Computed values

ZrCuSiAs-type ZnLaAsO [P4/nmm, tetragonal], neutral oxygen vacancy defect; r2SCAN; vacancy-induced change in total magnetic moment: 0.95 μ_B
orthorhombic Sc5As3 [Pnma, orthorhombic]; r2SCAN+rVV10 (remark: metallic, and in good metals electrons carry most of the heat); Debye sound velocity: 3.66 km s⁻¹; maximum sound velocity over all directions: 6.19 km s⁻¹; minimum acoustic velocity v_min over all propagation directions: 2.82 km s⁻¹; Z_ac (polycrystalline): 27.8 MRayl; minimum lattice thermal conductivity at 300 K (Cahill model): 0.85 W/(m K)
α-zirconium monosilicide; r2SCAN+rVV10; average volume per atom: 17.6 Å^3/atom [experimental value: volume = 17.41 Å³/atom (diffraction)]
SrMg3Ga2 [C2/m]; r2SCAN (remark: −2.30 eV and −2.84 eV on other faces); Cl adsorption energy (r2SCAN): -2.57 eV
thortveitite-type calcium pyroarsenate; r2SCAN; volumetric mass density: 3.59 g/cm³; energy above the convex hull of competing phases: 9 meV/atom; E_coh per atom: 4.98 eV atom⁻¹
monoclinic Mg2Te3O8 [C2/c, monoclinic]; G0W0@r2SCAN; computed E_g (G0W0): 5.62 eV
orthorhombic Pb2TlSe3 [Immm, orthorhombic], (001) surface plane; r2SCAN+rVV10; WF: 5.09 eV
orthorhombic Co2LaSr3O8 [Amm2, orthorhombic], oxygen self-interstitial; r2SCAN+U; interstitial oxygen binding energy: -0.38 eV; volume occupied by a single inserted O atom: 11.3 Å^3; change in the cell's net magnetic moment due to a single oxygen interstitial: 0.00 μ_B; magnitude of ΔV on incorporation of one O atom: 11.35 Å^3
orthorhombic Co2Ba3O7 [Ccce, orthorhombic]; r2SCAN; incompressibility: 97 GPa
tetragonal SnPd5Tb [P4/mmm, tetragonal]; r2SCAN; shear modulus G: 48 GPa; modulus of elasticity in tension: 129 GPa
TlAuO2 [R-3m]; r2SCAN+rVV10; volumetric mass density: 11.19 g/cm³; energy above the convex hull of competing phases: 59 meV/atom; E_coh per atom: 3.49 eV atom⁻¹; total density of states (TDOS) at E_F: 0.30 per eV per atom
trigonal Cu2Li5Ge2 [P-3m1, trigonal]; r2SCAN+rVV10; total magnetic moment per atom: 0.00 Bohr magnetons per atom
CaPbCl4 [C2/m]; r2SCAN+rVV10; volumetric mass density: 3.69 g/cm³; energy above the convex hull of competing phases: 65 meV/atom; E_coh per atom: 3.83 eV atom⁻¹
tetragonal ordered Ni3Ge0.5Si0.5 [P4/mmm, tetragonal]; r2SCAN; shear modulus G: 105 GPa; modulus of elasticity in tension: 273 GPa
orthorhombic GaNi5Fe2 [Fmmm, orthorhombic], (012) surface plane; r2SCAN (remark: on (012), next to Fe and Ni); r2SCAN energy of H2O fragments coadsorbed on neighboring sites: -1.36 eV
diamond-cubic Ge [Fd-3m]; r2SCAN; average volume per atom: 22.8 Å^3/atom [experimental value: volume = 22.64 Å³/atom (298 K, diffraction)]
hexagonal Au5Ba [P6/mmm, hexagonal], compare: mixture; RPBE against the same mixture relaxed again; E_RPBE(compound) − E_RPBE(competing-phase mixture): -36 meV/atom
beta-Sn [I41/amd]; r2SCAN; total magnetic moment per atom: 0.00 Bohr magnetons per atom
TaMo5 [C2/m]; PBEsol; total magnetic moment per atom: 0.00 Bohr magnetons per atom
cubic lead lutetium tantalate [Fm-3m, cubic], (110) surface plane; r2SCAN (remark: about 0.7 eV less on a face of like energy; the crystal distorts in a learned potential); semilocal electron affinity χ = E_vac − E_C: 3.08 eV; semi-local DFT ionization potential (IP): 5.93 eV
rhombohedral InSbSe [R-3m, rhombohedral], (10-14) surface plane; r2SCAN+rVV10 (remark: perhaps lowered by a distortion); γ_surf: 0.06 J/m²
orthorhombic UBa2O3N [Immm, orthorhombic]; HSE06; computed E_g^dir: 3.18 eV
orthorhombic CuGeON [Pmc21, orthorhombic]; HSE06; computed E_g^dir: 2.58 eV
tetragonal Pb3La6N2 [I4/mmm, tetragonal], (001) surface plane; r2SCAN; γ_surf: 0.41 J/m²